- body-centered cubic Au (111) surface, 17.8 Å film: PBE+D3 electron work function 4.9 eV; vs experiment: Au (Fm-3m): work function = 5.31 eV ((111) face)